SnGeCSi5 (space group P222, #16) by GGA-PBEsol => atomic volume 19 Å³/atom
SrNi4In2 (space group I4/mcm, #140) by MACE-MPA-0 (machine-learned potential) => lowest zone-centre optic mode frequency (negative when imaginary) 63.30 1/cm
CdSn4Te5 (space group I4, #79), (110) face, 13.9 Å thin film by HSE (remark: doubtful) => computed smallest direct gap 0.828 eV
CsRb3Cu2As2 (space group Pm, #6), neutral cesium-on-rubidium antisite (CsRb) (next to 4 As, 2 Cs, 4 Cu and 4 Rb), calculated in a cell of 32 atoms by HSE => computed largest gap near EF 1.614 eV, computed E_LUMO − E_HOMO 1.614 eV
CsBH4 (space group F-43m), (001) surface, 7.2 Å film by r²SCAN => VBM depth below vacuum 6.7 eV
InGa3Al2N6 (space group C2, #5), (100) face, 4.8 Å thin film by optPBE-vdW (remark: doubtful: it includes the strain energy of another functional's geometry) => γ_surf 2.2 J/m²
SrAsO3 (space group C2/m, #12) by PBEsol+D3 (remark: doubtful) => CBM effective mass 0.27 m0
MoPd2Ge3 (space group Pmc2_1, #26), neutral palladium-on-germanium antisite (PdGe) (next to 2 Ge, 1 Mo and 5 Pd), calculated in a cell of 24 atoms by r²SCAN => density of states N(E) averaged over approximately EF ± 0.4 eV 0.377 states/eV per atom
Cd2BiSbAs2O10 (space group P1) by mTASK => reciprocal of the direction-averaged inverse hole effective mass 1.666 m0
InSbSSe2, neutral selenium vacancy (VSe) (next to 3 Sb) in a sheet, calculated in a cell of 35 atoms by SCAN+rVV10 (remark: doubtful) => VBM depth below vacuum 5.4 eV
Zn2In2O5 (space group R3m, #160), (11-20) face, 6.9 Å thin film by r²SCAN => computed smallest direct gap 1.284 eV
VHfTaC3 (space group I4mm, #107), (110) face, 6.6 Å thin film by r²SCAN => computed Eg 0.0 eV
Cd2SnSe2S2 (space group P1, #1) by GGA-PBEsol => reciprocal of the direction-averaged inverse hole effective mass 0.256 m0, energy relative to the composition-weighted average of Cd2SnSe4 and Cd2SnS4 in their I-4 forms 0.862 meV per atom
CrMnCoSi (space group F-43m), (110) surface, 4.0 Å film by HSE => net magnetic moment μ 2.3 μ_B/atom
BZO (BaZrO3) (space group R-3c, #167), (10-10) face, 3.4 Å thin film by HSEsol => computed Eg 5.0 eV; vs lab value: bulk BaZrO3 (perovskite, Pm-3m): band gap = 5.0 eV (powder, optical spectroscopy)
SrAu2Ge2 (space group P4/nmm), (110) surface, 6.7 Å film by HSE12s => computed Eg 0.0 eV
Ga3Al5P5As3 (space group Cm, #8), neutral phosphorus vacancy (VP) (site 4 of 5), calculated in a cell of 32 atoms by HISS (remark: doubtful) => computed largest gap near EF 0.843 eV, net spin magnetization integrated over the cell 0.500 μB, highest spin moment of any atom 0.070 μB
AgRa2ReS6 (space group Fm-3m) by HSEsol => computed Eg 0.0 eV
Ba2UCuO6 (space group I4/m, #87) by GGA-PBEsol => lattice parameter a 5.697 Å, c lattice constant 8.963 Å, crystal density 7.674 g cm⁻³, average nearest-neighbor distance 2.161 Å, minimum interatomic distance 1.964 Å
Ba2Pt6GeAs (space group R-3m, #166), (11-20) face, 10.0 Å thin film by HISS => computed Eg 0.0 eV
Sr3Sc2Cu2O5Se2 (space group I4/mmm, #139), bismuth substitutional on selenium (BiSe), 1 of 4 replaced by r²SCAN => substitution energy E_sub 2.6 eV
Li8Te3SeO16 (space group P2, #3) by SOGGA (remark: doubtful: it includes the strain energy of another functional's geometry) => formation energy -1.6 eV per atom
La3Rh2AgIn3 (space group P-62m) by PET-MAD-S 1.6 (machine-learned potential) (remark: without LO-TO splitting) => highest-frequency Γ mode without LO–TO splitting 165 1/cm
Ag2Cu2O3 (space group Fddd, #70), arsenic substitutional on oxygen (AsO) (next to 4 Cu), 1 of 12 replaced by GGA-PBEsol => substitution energy E_sub 1.7 eV
Nb2WMo6 (space group C2/m), (110) surface, 8.4 Å film by BEEF-vdW (remark: doubtful: it includes the strain energy of another functional's geometry) => γ_surf 3.2 J/m²
Ni6Ag2CoCu3Sn4 (space group Cm, #8) by PET-OMat-S (machine-learned potential) => Hill shear modulus 38.24 GPa, Hill-averaged Young's modulus 104.6 GPa, ω_max(Γ) of the simulation cell 226.7 1/cm, energy relative to the composition-weighted average of Ni3AgCu2Sn2 and Ni3AgCo2Sn2 in their Pm forms 9.461 meV per atom, Poisson's ratio (Voigt–Reuss–Hill average) 0.367, speed of sound (longitudinal, polycrystalline) 4.398 km/s
Sr2ZnGa3Al4 (space group P-4m2, #115) by optB86b-vdW => density of states N(E) averaged over approximately EF ± 0.4 eV 0.258 states/eV per atom
CaMg3C6 (space group Pm) by Hartree-Fock => bulk modulus B0 83 GPa
Ru2Co2PtAl5 (space group P4mm, #99), neutral aluminum vacancy (VAl) (site 2 of 5), calculated in a cell of 40 atoms by GGA-PBEsol => density of states N(E) averaged over approximately EF ± 0.4 eV 0.585 states/eV per atom, highest spin moment of any atom 0.000 μB
Hf4Ti2SiGe3 (space group Amm2, #38) by GGA-PBEsol => bulk modulus B0 147 GPa
LiLuTe2 (space group P-3m1), neutral H interstitial, 36-atom cell by SCAN+rVV10 => computed largest gap near EF 1.466 eV, computed E_LUMO − E_HOMO 0.000 eV
Al6AsP5 (space group Cm, #8), silicon substitutional on phosphorus (SiP) (site 2 of 3), 1 of 15 replaced by LDA (remark: doubtful: it includes the strain energy of another functional's geometry) => substitution energy E_sub 2.7 eV